DFT results

[PBEsol] Cd2SiSeS3 (No. 1): calculated direct band gap = 1.916 eV
[HSE06] SrO3 (No. 41), shear strain of +4.5% between the [100] and [010] directions: calculated direct band gap = 4.412 eV
[HSE06] Pb2CdSnSe4 (No. 160), uniaxial strain ∥ [0001]: +1.6%, transverse dimensions constant: calculated direct band gap = 0.831 eV, strain energy per atom = 1.244 meV atom⁻¹, uniaxial tensile stress (negative in compression) = 0.820 GPa
[BEEF-vdW] beta-tungstia (No. 60), under uniaxial strain of -1% in the [100] direction: calculated direct band gap = 1.573 eV [lab value: unstrained WO3 (P21/c): smallest direct gap 3.5 eV (direct optical gap, photoelectrochemical)]
[PBEsol] beryllium monoxide (BeO) (No. 176): calculated direct band gap = 6.429 eV [lab value: BeO (wurtzite, P63mc): band gap 10.6 eV]
[HSE06] WMo2Se2Te4 (No. 156), +2% (0001) biaxial strain, out-of-plane dimension fixed: calculated direct band gap = 0.652 eV
[HSE06] Sr6ZrSe8 (Fm-3m), on the lattice of Ca6ZrSe8: calculated direct band gap = 2.462 eV
[GW (G₀W₀@r2SCAN)] Ga2SeTe2 (No. 9): calculated direct band gap = 2.240 eV [lab value: Ga2SeTe2 (defect zincblende, vacancies without long-range order, F-43m): band gap 1.27 eV (optical transmission and reflectance)]
[WC] ordered Mg0.5Zn0.5S0.5Se0.5 (No. 186): calculated direct band gap = 1.828 eV
[HISS] LaPtSbO6 (No. 149): calculated direct band gap = 5.402 eV
[HISS] rutile SnO2 (P42/mnm), -0.75% biaxial strain in the (100) plane: calculated direct band gap = 4.487 eV, strain energy per atom = 1.388 meV atom⁻¹, half-trace of the in-plane stress tensor (compression negative) = -2.525 GPa [lab value: unstrained SnO2 (P42/mnm): band gap 3.5 eV (approximate)]
[PBEsol] vacancy-ordered double perovskite Cs2ZrBr6 (Fm-3m): calculated direct band gap = 2.739 eV [lab value: Cs2ZrBr6 (Fm-3m): optical gap 3.76 eV (nanostructure, UV-visible absorption onset)]
[HSE06] Mg3Cd2ZnTe6 (No. 115): calculated direct band gap = 2.365 eV
[PBE0] KBi2NbO6 (No. 12): calculated direct band gap = 5.194 eV
[HISS+SOC] ordered Si0.5Ge0.5 (No. 8), P = 3 GPa: calculated direct band gap = 1.794 eV
[vdW-DF3-opt1] BeC2 (P42/mnm): calculated direct band gap = 1.741 eV